FeRhPd in P4/nmm
functional: TM
total magnetic moment per atom: 1.1 μB per atom

Cs3H2F in P-3m1, neutral Cs interstitial, 24-atom cell
functional: PBEsol
computed largest gap near EF: 2.598 eV
computed occupied-unoccupied gap: 0.000 eV

Be2GeSiAs2P2 in P1
functional: vdW-DF-cx
remark: doubtful: it includes the strain energy of another functional's geometry
ΔEf: -0.3 eV per atom

(010) Cs2PdSb2 surface in Cmcm, 7.5 Å thick layer
functional: PBEsol
γ_surf: 0.2 J/m^2

La3Pd2NiSn3 in P31m, substitutional Al on the Sn site (Al(Sn)), 1 in every 9 substituted
functional: HSE06
energy of substitution: 0.4 eV

(010) Nb3W3Mo2 surface in Immm, 9.0 Å thick layer
functional: r2SCAN
work function: 4.6 eV

Ag3Cu in R-3m
functional: MACE-MPA-0 (machine-learned potential)
ΔEf: 0.1 eV per atom

(110) IrRh2Ni2Al5 surface in P4/mmm, 8.3 Å thick layer
functional: r2SCAN
⟨dNN⟩: 2.486 angstrom
vertical distance between the film's topmost and bottommost nuclei: 6.483 angstrom
shortest interatomic contact: 2.389 angstrom

AgAl in P4/mmm, (100) surface, 10.0 Å film
functional: HSE06
computed Eg: 0.0 eV

CoPdNi4 in C2/m
functional: HSE06
total magnetic moment per atom: 1.0 μB per atom

Cu3Mo2O9 in P-1
functional: PBE0
computed largest gap near EF: 3.967 eV
computed occupied-unoccupied gap: 3.967 eV
max. atomic spin moment ms: 0.746 μB
observed: Cu3Mo2O9 (monoclinic P2_1/m, P21/m): ordered moment = 0.5 μB (for Cu, 1.6 K, neutron powder diffraction)

Ca2Pb4TeSe3S2 in Pmm2
functional: PBEsol
ΔEf: -1.0 eV per atom

(110) RhIn2 surface in Fm-3m, 11.1 Å thick layer
functional: HSE06
DOS within ~0.2 eV of EF: 0.398 states/eV per atom

(110) MgCo3Al2 surface in P4/mmm, 6.1 Å thick layer
functional: LDA
DOS within ~0.2 eV of EF: 1.276 states/eV per atom
spin polarisation of the electronic states near the Fermi level: -48.97 %
max. atomic spin moment ms: 0.594 μB

Hf5S6Se4 in C2/m
functional: r2SCAN+D3(BJ)
V/N: 24 A^3/atom

AuCrTe2 in R-3m
functional: r2SCAN
V/N: 28 A^3/atom

(110) V2MoPd surface in P4/mmm, 10.8 Å thick layer
functional: HSE12s+SOC
computed Eg: 0.0 eV

(10-11) HfV6Ge6 surface in P6/mmm, 11.7 Å thick layer
functional: r2SCAN
work function: 4.4 eV

PbRu2ZrO6 in R3
functional: PBEsol+DMFT
largest screened d-shell local moment in the paramagnetic phase: 0.745 μB
maximum short-time (τ = 0) d-shell moment: 1.426 μB

CV2 in P-3m1, Ge substituting for C, 1 in 9
functional: HSE06
DOS within ~0.4 eV of EF: 0.408 states/eV per atom

Ga2AlN2P in P3m1
functional: TPSS
DOS within ~0.4 eV of EF: 0.084 states/eV per atom

CoNi2CuAl4 in R-3m, neutral Cu-site vacancy (V(Cu)), calculated in a cell of 32 atoms
functional: HSE06
DOS within ~0.4 eV of EF: 0.253 states/eV per atom

Au4In7Bi in P-43m, Cd substituting for In (site 1 of 3), 1 in 14
functional: SevenNet-0 (machine-learned potential)
energy of substitution: 0.0 eV

Ga6P3AsSb2 in P3m1, Ge substituting for Sb (site 2 of 2), 1 in 6
functional: HSE06
computed largest gap near EF: 0.298 eV
computed occupied-unoccupied gap: 0.000 eV